DFT results

We ran PBEsol on neutral Ni on the Si site (Ni<sub>Si</sub>) in NiSi<sub>2</sub> (space group I4/mmm) (-0.75% biaxial strain in the (001) plane, 24-atom supercell) and found that its average outward movement of the atoms coordinating the defect site is 0.098 Å and its max. displacement of host atoms is 0.122 Å.
When substitutional Ru on the Zr site (Ru<sub>Zr</sub>) in reidite (ZrSiO<sub>4</sub>) (space group I4<sub>1</sub>/a) (site fraction 1/4) is calculated with DSH (remark: doubtful), the theoretical largest energy gap near the Fermi level is 3.798 eV. In the lab, undoped ZrSiO4 (I41/amd) shows a band gap of 7.1 eV (estimate from synchrotron-excited luminescence spectra).
We ran r2SCAN+D3(BJ)-ATM on ordered MgSe<sub>0.125</sub>Te<sub>0.875</sub> (space group Pmm2) and found that its formation energy per atom is -1.1 eV per atom.
When Cd3Zn2S3Se2 (space group Imm2) is calculated with PBEsol, the formation energy per atom is -0.7 eV per atom.
We ran r2SCAN on substitutional Hf on the Ta site (Hf<sub>Ta</sub>) (next to 7 Al, 5 Cu, 1 Ta and 3 W) in Ta<sub>3</sub>WCu<sub>4</sub>Al<sub>4</sub> (space group Cm) (site fraction 1/9) and found that its near-Fermi-level density of states (DOS, window half-width ≈ 0.4 eV) is 0.420 states/eV per atom.
We ran r2SCAN on the (100) facet of BaSn<sub>2</sub>Ge<sub>2</sub> (space group I4/mmm) (thickness t = 9.8 Å) and found that its surface energy γ is 0.4 J/m2.
When the (001) facet of KAuS<sub>3</sub> (space group C2/c) (thickness t = 3.4 Å) is calculated with HSE06, the conduction band minimum below the vacuum level is 2.2 eV.
We ran rev-vdW-DF2 on the neutral S vacancy (V<sub>S</sub>) (site 4 of 4) in ZrSnPt<sub>2</sub>S<sub>8</sub> (space group P-3m1) (36-atom simulation cell, with respect to the elemental phases) and found that its defect formation energy is 2.2 eV.
We ran r2SCAN on the (001) facet of ZnVO<sub>3</sub> (space group P-1) (thickness t = 5.0 Å) and found that its surface energy γ is 0.5 J/m2.
When substitutional Sb on the Ta site (Sb<sub>Ta</sub>) in K<sub>3</sub>HfTa<sub>2</sub>O<sub>9</sub> (space group P-3m1) (site fraction 1/6) is calculated with HSE06, the substitution energy E<sub>sub</sub> is 5.8 eV.
We ran GAM on a (11-20) thin film of Ge<sub>4</sub>C (parent-cubic {110} orientation, thickness of about 7 Å, with replacement of the outermost germanium by tin) and found that its WF is 4.1 eV.
We ran r2SCAN on substitutional Ta on the Ge site (Ta<sub>Ge</sub>) in rutile GeO<sub>2</sub> (space group P4<sub>2</sub>/mnm) (site fraction 1/8) and found that its total spin magnetic moment of the cell is 0.969 Bohr magnetons.
When the (10-10) facet of Sc<sub>3</sub>CoIn<sub>3</sub>Ge<sub>2</sub> (space group P-62m) (thickness t = 12.1 Å) is calculated with r2SCAN, the near-Fermi-level density of states (DOS, window half-width ≈ 0.2 eV) is 0.490 states/eV per atom.
We ran HSE06 on Ba2AuP (space group R3m) and found that its theoretical bandgap is 1.4 eV.
When substitutional Ti on the W site (Ti<sub>W</sub>) in HfNb<sub>3</sub>WC<sub>5</sub> (space group R3m) (site fraction 1/4) is calculated with r2SCAN+SOC, the near-Fermi-level density of states (DOS, window half-width ≈ 0.4 eV) is 0.296 states/eV per atom.
We ran PBEsol+U+SOC on Ba<sub>2</sub>VO<sub>4</sub> (space group I4/mmm) and found that its magnetic moment is 0.1 Bohr magnetons per atom.